{"compound": "tetradymite-type Sb₂SeTe₂", "space_group": "#166", "system": "uniaxially strained by +2.4% along [0001]", "measured": "unstrained Sb2SeTe2 (R-3m): volume 30.32 Å³/atom (302 K, diffraction)", "method": "PBE+D3(BJ)", "volume [Å³/atom]": 30.1}
{"compound": "vacancy-ordered double perovskite potassium hexabromoplatinate(IV)", "space_group": "#225", "system": "at 2 GPa", "measured": "K2PtBr6 (Fm-3m) at ambient pressure: volume 30.80 Å³/atom (diffraction)", "method": "GGA-PBE", "volume [Å³/atom]": 29.5}
{"compound": "Nb2AlN3", "space_group": "P-6m2", "method": "GGA-PBEsol", "volume [Å³/atom]": 9.9}
{"compound": "In4B4As3P5", "space_group": "Pmm2", "method": "PET-MAD-S 1.6 (machine-learned potential)", "volume [Å³/atom]": 18.7}
{"compound": "GaAs (gallium arsenide)", "measured": "volume 22.59 Å³/atom (diffraction)", "method": "LAK", "volume [Å³/atom]": 23.9}
{"compound": "MnS₂ (manganese disulfide)", "space_group": "#58", "measured": "MnS2 (Pa-3): volume 18.76 Å³/atom (diffraction)", "method": "GGA-PBEsol", "remark": "not the ground state", "volume [Å³/atom]": 13.4}
{"compound": "Ba3NAs", "space_group": "Pm-3m", "method": "r2SCAN+D3(BJ)", "volume [Å³/atom]": 31.8}
{"compound": "ZrTa₃Si₄", "space_group": "#6", "method": "RPBE", "volume [Å³/atom]": 16.1}
{"compound": "AgInSb₂", "space_group": "#12", "method": "GGA-PBE", "volume [Å³/atom]": 25.7}
{"compound": "ScYN₂", "space_group": "#12", "method": "GGA-PBEsol", "volume [Å³/atom]": 12.8}
{"compound": "rock salt strontium selenide", "space_group": "#225", "measured": "volume 30.23 Å³/atom (diffraction)", "method": "GGA-PBE", "volume [Å³/atom]": 31.3}
{"compound": "GePbC₂", "space_group": "#187", "method": "LDA", "volume [Å³/atom]": 16.9}
{"compound": "rock salt aluminum nitride", "system": "(111)-plane biaxial strain: +1.6%", "measured": "unstrained AlN (P63mc): volume 10.43 Å³/atom (diffraction)", "method": "PET-MAD-S 1.6 (machine-learned potential)", "volume [Å³/atom]": 8.5}
{"compound": "melilite-type Ca₂CoSi₂O₇", "system": "FM ordering", "measured": "Ca2CoSi2O7 (P-421m): volume 12.89 Å³/atom (297 K, diffraction)", "method": "GGA-PBE", "volume [Å³/atom]": 13.1}
{"compound": "LiNbS₃", "space_group": "#148", "system": "uniaxially strained by +1.5% along [1-100]", "method": "GGA-PBEsol", "volume [Å³/atom]": 19.0}
{"compound": "K₄AgAuBi₂", "space_group": "#12", "system": "(100)-plane biaxial strain: +0.5%", "method": "GGA-PBEsol", "volume [Å³/atom]": 34.6}